monoclinic Y₂TaNbO₈ [C2, #5] | DFT (LDA) (remark: doubtful: it includes the strain energy of another functional's geometry) | formation energy: -3.6 eV/atom
orthorhombic Ti₄FeCo₅Ga₂ [Amm2, #38] | DFT-PBE | formation energy: -0.4 eV/atom
BiSbSTe2 [R3m] | LDA+SOC (remark: doubtful: it includes the strain energy of another functional's geometry) | formation energy: -0.2 eV/atom
monoclinic ZnCdP₂O₇ [C2, #5] | DFT-PBE | formation energy: -1.9 eV/atom
trigonal AlIn₂Ga₉Se₃S₉ [P31m, #157] | DFT (LDA) (remark: doubtful: it includes the strain energy of another functional's geometry) | formation energy: -0.7 eV/atom
Al2ZrO5 [Cmcm] | DFT-PBEsol | formation energy: -3.2 eV/atom
trigonal IrCoNiSi₆ [P3m1, #156] | DFT-PBEsol | formation energy: -0.5 eV/atom
GaAl2N3 [Cm] | DFT-PBEsol | formation energy: -1.2 eV/atom
rhombohedral In₂GaAlO₆ [R3, #146] | SevenNet-0 (machine-learned potential) | formation energy: -2.0 eV/atom
monoclinic Pt₂GeSi [Pm, #6] | DFT-PBEsol | formation energy: -0.6 eV/atom
GeSiO4 [Pmn21] | PBE+D3 (remark: doubtful: it includes the strain energy of another functional's geometry) | formation energy: -2.2 eV/atom
tetragonal NiS [P4₂/mmc, #131] | SCAN (remark: doubtful: it includes the strain energy of another functional's geometry) | formation energy: -0.5 eV/atom; vs observed: NiS (α): formation enthalpy = -82 kJ/mol, or -0.425 eV/atom
monoclinic Pb₄SSe₂Te [C2/m, #12] | DFT-PBEsol | formation energy: -0.5 eV/atom
orthorhombic ScInN₂ [Pmmn, #59] | PET-OMAD-S (machine-learned potential) | formation energy: -0.9 eV/atom
rhombohedral InAl₄P₃As₂ [R3m, #160] | DFT-PBE | formation energy: -0.5 eV/atom
monoclinic Pb₂Si₄C₅Ge [Cm, #8] | DFT-r2SCAN (remark: doubtful: a reported test of magnetic order or of stability may not show what is said of it) | formation energy: 0.5 eV/atom
rhombohedral BaSrNF [R3m, #160] | DFT-PBEsol | formation energy: -1.9 eV/atom
hexagonal InGaS₂ [P6̄m2, #187] | PET-OMat-S+D3(BJ) (machine-learned potential) | formation energy: -0.6 eV/atom
monoclinic GaAl₅SbAs₅ [Pm, #6] | DFT-PBEsol | formation energy: -0.3 eV/atom
monoclinic MgCdZn₂SeS₃ [Cm, #8] | DFT-PBEsol | formation energy: -0.9 eV/atom
tetragonal NaCuSe [P4/nmm, #129] | DFT-PBEsol | formation energy: -0.6 eV/atom
jadeite (NaAlSi₂O₆) [C2/c, #15] | PBE+D3 (remark: doubtful: it includes the strain energy of another functional's geometry) | formation energy: -2.9 eV/atom; vs observed: formation enthalpy = -3030.9 kJ/mol (jadeite, 298 K)
orthorhombic Ba₅SrGaBiO₂ [Pmm2, #25] | SevenNet-l3i5 (machine-learned potential) | formation energy: -1.4 eV/atom
tetragonal TaNbRu₂ [P4/mmm, #123] | DFT-PBEsol | formation energy: -0.3 eV/atom
YAlSc2In2N6 [C2] | PET-MAD-S 1.6 (machine-learned potential) | formation energy: -1.2 eV/atom
MnP-type RhGe | DFT-PBEsol | formation energy: -0.6 eV/atom; vs observed: formation enthalpy = -110 kJ/mol (by direct synthesis calorimetry)
La4MnFe3Si4 [I-42m] | DFT-PBEsol | formation energy: -0.6 eV/atom
trigonal Ga₃PAsSb [P3m1, #156] | DFT-PBEsol | formation energy: -0.2 eV/atom
rhombohedral perovskite BiAlO₃ | DFT-PBEsol | formation energy: -2.0 eV/atom
orthorhombic In₃P₂Sb [Imm2, #44] | PBE+D4 | formation energy: -0.1 eV/atom
monoclinic KVSe₂ [C2/c, #15] | optB88-vdW | formation energy: -1.0 eV/atom
VReSe3S, sheet | DFT (LDA) | formation energy: -0.6 eV/atom